Formula  Symmetry  System  Method  Cell volume per atom [Å³/atom]  expt.
Al3In3P2N3Sb  Pmm2  -  OFR2  18  -
UCd2P2O10  C2/m, monoclinic  -  HISS  14  -
C6H8N3O5Re  P-1, triclinic  -  DFT-LDA  9  volume 10.56 Å³/atom (292 K, diffraction)
Ga2Mg5Bi  I4/mmm  +0.8% biaxial strain in the (001) plane  PET-OMAD-S (machine-learned potential)  22  -
Ag2AuCu5  Immm, orthorhombic  -  DFT (PBEsol)  13  -
CoCuO3  C2/m, monoclinic  -  CHGNet 0.3.0 (machine-learned potential)  10  -
fluorite-type lead dioxide  -  3 GPa  DFT (PBEsol)  12  PbO2 (P42/mnm) at ambient pressure: volume 13.88 Å³/atom (diffraction)
FeB4 (iron tetraboride)  Pnnm, orthorhombic  +1% uniaxial strain parallel to [010]  DFT (PBEsol)  7  unstrained FeB4 (Pnnm): volume 7.28 Å³/atom (diffraction)
C3H6N10O3  P1, triclinic  2 GPa  MACE-MPA-0+D3(BJ) (machine-learned potential)  9  C3H6N10O3 (P1) at ambient pressure: volume 9.53 Å³/atom (296 K, diffraction)
HfPt2SSe5  P3m1  -  rev-vdW-DF2  22  -
TaMo3S7Te  P3m1  -  r2SCAN+D3(BJ)  19  -
YPd2  Fd-3m, cubic  -  DFT-LDA  18  -
Na3ClBr2  P-3m1  -  HSE06 hybrid DFT  25  -
Cu3Ag  Pmm2, orthorhombic  -  EAM (force field)  14  -
Pb2Zr3O8  C2/m, monoclinic  biaxially strained by +1.5% in the (010) plane  r2SCAN meta-GGA  16  -
BiTe (bismuth monotelluride)  Fm-3m, cubic  -  PET-OMAD-S (machine-learned potential)  33  volume 33.85 Å³/atom (diffraction)
tetragonal SrCuO2  -  -  LAK  14  -
MnCoGe  I4mm  -  DFT-LDA  11  -
MoNi3  Pmmn, orthorhombic  biaxially strained by +2.4% in the (001) plane  HSE06 hybrid DFT  12  unstrained MoNi3 (Pmmn): volume 11.90 Å³/atom (diffraction)
Cu3Au-type Ni3In  -  -  HSE06 hybrid DFT  13  -
Sr6AgPt  P3, trigonal  -  r2SCAN meta-GGA  45  -
ZrVPt2Se8  P2/m, monoclinic  -  rVV10  23  -
VWB4  Pmmm, orthorhombic  -  r2SCAN+SOC  8  -
Rb2Sn2PBi  P3m1  -  HSE06 hybrid DFT  36  -